Q: What does GGA-PBEsol give for the neutral Vac$_{\mathrm{Al}}$ defect (next to 3 As and 1 Sb) in Al$_2$AsSb in #160 (supercell of 28 atoms)?
A: The theoretical width of the largest electronic gap close to E$_F$ is 0.741 eV and the theoretical energy of the lowest unoccupied state relative to the highest occupied state is 0.000 eV.

Task: estimate the r²SCAN result for SnGe$_3$Si$_2$N$_8$ in #160.
Answer: theoretical width of the largest electronic gap close to E$_F$ 2.591 eV and theoretical energy of the lowest unoccupied state relative to the highest occupied state 2.591 eV

Q: What does HSEsol give for the F$_{\mathrm{O}}$ defect (site 1 of 2) in HfThSi$_2$O$_8$ in #119 (substituted fraction x = 1/24)?
A: The theoretical width of the largest electronic gap close to E$_F$ is 5.007 eV, the theoretical energy of the lowest unoccupied state relative to the highest occupied state is 1.359 eV, the total magnetic moment per cell is 1 μB and the largest on-site spin moment is 0.237 μB.

Task: estimate the PBE+D3 result for a neutral O vacancy in H2CdO2 in P-3m1 (under -1.6% of biaxial strain in the (0001) plane (on the ordered crystal's own axes), 45-atom cell).
Answer: theoretical width of the largest electronic gap close to E$_F$ 2.263 eV and theoretical energy of the lowest unoccupied state relative to the highest occupied state 2.263 eV
In experiments on H2CdO2 (P-3m1), the band gap is 4.45 eV (nanostructure, 40 nm, optical absorption).

Task: estimate the HSEsol result for Sr substituting for Ba in Ba2ZrTiO6 in Amm2 (1 in 8).
Answer: theoretical width of the largest electronic gap close to E$_F$ 4.279 eV and theoretical energy of the lowest unoccupied state relative to the highest occupied state 4.279 eV
Experimentally, undoped Ba2ZrTiO6 (alloy, Pm-3m) has a band gap of 3.3 eV (diffuse reflectance).

Q: What does LDA give for a neutral C vacancy in 2H-SiC in P63mc (48-atom cell)?
A: The theoretical width of the largest electronic gap close to E$_F$ is 1.807 eV and the theoretical energy of the lowest unoccupied state relative to the highest occupied state is 0.000 eV.
As measured, undoped SiC (2H, P63mc) has a band gap of 3.2 eV.

Task: estimate the GGA-PBE result for Sc$_2$InN$_3$ in #139.
Answer: theoretical width of the largest electronic gap close to E$_F$ 0.577 eV and theoretical energy of the lowest unoccupied state relative to the highest occupied state 0.577 eV

Task: estimate the LDA result for a neutral N interstitial in BN in P-6m2 (36-atom cell).
Answer: theoretical width of the largest electronic gap close to E$_F$ 3.652 eV and theoretical energy of the lowest unoccupied state relative to the highest occupied state 0.000 eV
Experimentally, undoped BN (P-6m2) has an optical gap of 6.04 eV (deep-UV cryogenic micro-photoluminescence of the exciton).